Zn4Te3Se in P-43m, no. 215 by PBE+D3(BJ) -> m_h* (harmonic average over directions) 0.187 m_e, Hill-averaged shear modulus G_H 23.72 GPa, E_Hill 61.75 GPa, ω_max(Γ) of the simulation cell 198.2 cm^-1, mixing energy relative to ZnTe and ZnSe in the F-43m structure 14.87 meV/atom, ν_H 0.301
Be4TeSe3 in P-43m, no. 215, neutral interstitial selenium (Se_i), cell size N_atoms = 32 by r²SCAN+rVV10 -> calculated widest band gap in the vicinity of the Fermi level 2.209 eV, calculated energy gap between occupied and unoccupied states 2.209 eV
RuNiGe2 (100) in P21, no. 4, 4.8 Å thin film by r²SCAN+rVV10 -> vacuum work function 4.57 eV
GaAlN2 in P3m1, no. 156, germanium substituting for nitrogen (Ge_N) (site 6 of 6), 1/24 substitution by DFT (r2SCAN) -> a 3.161 angstrom, c 15.65 angstrom, doped-site bond distance d_avg, averaged over the 4 nearest neighbours 2.223 angstrom, ΔV/V (per-atom volumes) 3.527 %
CdZnNCl in R3m, (11-20) surface, 3.5 Å film by PBE+D3 -> valence band maximum below the vacuum level 5.33 eV
Cd2STe in P3m1, no. 156 by DFT (PBE) (remark: doubtful) -> elastic constant C44 11.78 GPa, ν_H 0.356, polycrystalline longitudinal elastic wave velocity v_l 3.434 km/s, polycrystalline transverse sound velocity 1.623 km/s, elastic Debye temperature θ_D 172.7 K
TaW3 in Cmmm, no. 65 by DFT (PBEsol) -> a 3.176 angstrom, b-axis length 4.505 angstrom, c 8.982 angstrom, ρ 18.93 g/cc, nearest-neighbor distance averaged over all atoms 2.725 angstrom, smallest interatomic separation 2.715 angstrom
15R-SiC in R3m, no. 160, neutral carbon-site vacancy (V_C) (site 5 of 5), cell size N_atoms = 70 by DFT (r2SCAN) -> net spin magnetisation per cell 2 μB, maximum site-projected spin moment 0.108 μB
α-cristobalite GeO2 in P41212, Al substituting for Ge, 1 in 8 by DFT (PBEsol) -> net spin magnetisation per cell 1 μB, maximum site-projected spin moment 0.163 μB
TaN, (10-10)-oriented slab, thickness of about 8 Å, with substitution of the outermost Ta by Hf by DFT (PBEsol) -> electronic density of states near the Fermi level (within about 0.2 eV) 0.348 states/eV per atom
TiSnO4 in P21/c, no. 14 by DFT (r2SCAN) (remark: doubtful: it includes the strain energy of another functional's geometry) -> mixing energy relative to SnO2 and TiO2 in the Pa-3 structure 6.556 meV/atom
P2S3 in P-1, no. 2 by DFT (LDA) -> calculated band-gap energy 1.53 eV
stannite Cu2ZnSnSe4, nickel substituting for copper (Ni_Cu), 1/8 substitution by SCAN (remark: doubtful: the moment doesn't fit the electron count, so bands are partly filled on this k-mesh) -> net spin magnetisation per cell 1.37 μB, maximum site-projected spin moment 0.969 μB
t-LaNbO4 by DFT (PBE) -> a 5.434 angstrom, c 11.74 angstrom, ρ 5.664 g/cc, nearest-neighbor distance averaged over all atoms 1.983 angstrom, smallest interatomic separation 1.876 angstrom; vs observed: LaNbO4 (monoclinic, C2/c): density 5.906 g/cm³ (powder, X-ray density, XRD unit cell)
WMo2S6 in Cm, sheet, 2 layers by SevenNet-l3i5+D3(BJ) (machine-learned potential) -> cleavage energy E_cl 0.57 J m-2
Li2TaNbO6 in R3, no. 146 by revPBE -> m_h* (harmonic average over directions) 1.998 m_e
antifluorite Na2Se (110), 4.8 Å thin film by DFT (PBE) -> electron affinity 2.28 eV
fluorite-type SrCl2 in Fm-3m, (110) surface, 12.2 Å film by HSE06@PBE -> calculated band-gap energy 5.80 eV; vs observed: bulk SrCl2 (Fm-3m): band gap 7.5 eV (Cl K and L2)
KTl2Bi in Fm-3m, no. 225 by DFT (PBE) -> formation enthalpy -0.20 eV atom⁻¹
LuNiP in F-43m, no. 216, neutral phosphorus-site vacancy (V_P), 24-atom cell, chemical potentials of the pure elements by AM05 (remark: doubtful: it includes the strain energy of another functional's geometry) -> formation energy E_f 4.94 eV
Mg2Zn3CdO6 in Cm by DFT (PBEsol) -> CBM effective mass 0.19 m_e
CaTiN2 in I-42d, no. 122 by DFT (LDA) -> formation enthalpy -1.67 eV atom⁻¹
Al3GaO6 in R3, no. 146 by HSE06@PBE -> calculated band-gap energy 6.68 eV; vs observed: Al3GaO6 (alloy, R-3c): band gap 7.88 eV (film, XPS energy-loss onset)
Ti2NbAl9 in C2/m, no. 12, mercury substituting for aluminum (Hg_Al) (site 1 of 4), 1/18 substitution by optB88-vdW -> electronic density of states near the Fermi level (within about 0.4 eV) 0.424 states/eV per atom
Al5InAs6 (010) in Cm, no. 8, 6.1 Å thin film by DFT (PBE) -> valence band maximum below the vacuum level 5.30 eV
D023-ZrGa3 (100) in I4/mmm, no. 139, 6.0 Å thin film by DFT (r2SCAN) -> calculated band-gap energy 0.00 eV
PbSnS2 (11-20) in R-3m, no. 166, 8.4 Å thin film by DFT (PBE) -> valence band maximum below the vacuum level 4.53 eV
InAl2P2As in Imm2, no. 44 by HSE06@PBE -> calculated lowest direct bandgap 1.881 eV
TiVGeSi3 in C2, (100) surface, 4.1 Å film by DFT (PBE) -> vacuum work function 4.19 eV
Si2Ge5C in P3m1, no. 156 by GFN1-xTB (tight binding) -> electronic density of states near the Fermi level (within about 0.4 eV) 0.152 states/eV per atom
TiNb2Mo4 in Cm, Hf substituting for Nb (14-fold site), 1 in 8 by r²SCAN+SOC (remark: doubtful: it includes the strain energy of another functional's geometry) -> substitution energy 0.39 eV
H12CrN4Cl2I in C2/m, no. 12, bromine substituting for chlorine (Br_Cl), 1/4 substitution by DFT (PBE) -> net spin magnetisation per cell 6 μB, maximum site-projected spin moment 2.798 μB